crystal & symmetry & system & functional & remark & result & experimental value \\
\hline
FeZrF₆ & No. 225 & neutral Zr-site vacancy (VZr), 32 atoms per supercell & HSE06 & - & density of states N(E) averaged over approximately E_F ± 0.4 eV 0.056 states/eV per atom; spin polarization P close to the Fermi level -24.26 %; cell spin magnetic moment 20 μB; largest on-site spin moment 4.344 μB & - \\
ZrNi5Si & P4/mmm & neutral Si interstitial, 28-atom cell & v2-sregTM & - & density of states N(E) averaged over approximately E_F ± 0.4 eV 0.455 states/eV per atom & - \\
Mn₂Fe₃Pd₃Ni₂ (1 1 0) & No. 99 & film 5.7 angstroms in thickness & HSE06 & not the ground state & calculated bandgap energy 0.00 eV & - \\
As₂S₂Se & - & isolated sheet & optB86b-vdW & - & conduction band minimum below the vacuum level 3.73 eV & - \\
A15 Mo₃Al & - & - & r2SCAN & - & density of states N(E) averaged over approximately E_F ± 0.4 eV 0.418 states/eV per atom & - \\
Hf₂WSi₂ & No. 127 & - & r2SCAN+SOC & - & density of states N(E) averaged over approximately E_F ± 0.2 eV 0.230 states/eV per atom & - \\
La2Rh3PdSn2 & P3m1 & - & r2SCAN & - & density of states N(E) averaged over approximately E_F ± 0.4 eV 0.557 states/eV per atom & - \\
TaW₃Mo₄ & No. 47 & neutral Ta-site vacancy (VTa), 32 atoms per supercell & HSE06 & - & density of states N(E) averaged over approximately E_F ± 0.4 eV 0.444 states/eV per atom & - \\
Ag₃AuSe₂ & No. 155 & - & MS-B86bl & doubtful: it includes the strain energy of another functional's geometry & formation energy per atom 0.00 eV atom⁻¹ & Ag3AuSe2 (I4132): formation enthalpy = -77 kJ/mol (at 298 K, by galvanic cell measurements) \\
Mn₄FeAl₅ (1 0 1) & No. 123 & film 11.0 angstroms in thickness & r2SCAN & - & calculated bandgap energy 0.00 eV & - \\
Mn₂Ge & No. 69 & - & HISS & - & calculated bandgap energy 0.00 eV & - \\
AlGaGe₂S₆ & No. 149 & - & mBJ & - & strong-absorption onset (α = 10 μm⁻¹) 2.970 eV; spectral reflectance at 589 nm 21.01 %; index of refraction at 589 nm 2.692; imaginary part of the refractive index at 589 nm 0.000; index of refraction at 193 nm 2.585; imaginary part of the refractive index at 193 nm 1.428 & - \\
Ti4CuAl3 & R3m & (11-20) surface, 7.1 Å film & PET-OMAD-S (machine-learned potential) & - & surface formation energy 1.70 J m⁻² & - \\
Ba₂AgIn₃Sn₄ & No. 21 & Al atom occupying a Sn lattice site (AlSn) (site 1 of 3), 1 out of 12 & PBEsol & doubtful & substitutional energy 0.17 eV & - \\
PdSeI₂ (1 0 0) & No. 2 & film 12.3 angstroms in thickness & HSE06 & - & conduction band minimum below the vacuum level 5.16 eV & - \\
CsBiSe₂ & No. 166 & Sb atom occupying a Bi lattice site (SbBi), 1 out of 7 & HSE06 & - & cell parameter a 4.324 angstrom; c 25.12 angstrom; mean distance between the dopant and its 6 nearest neighbours 2.919 angstrom; change in average atomic volume -0.626 % & - \\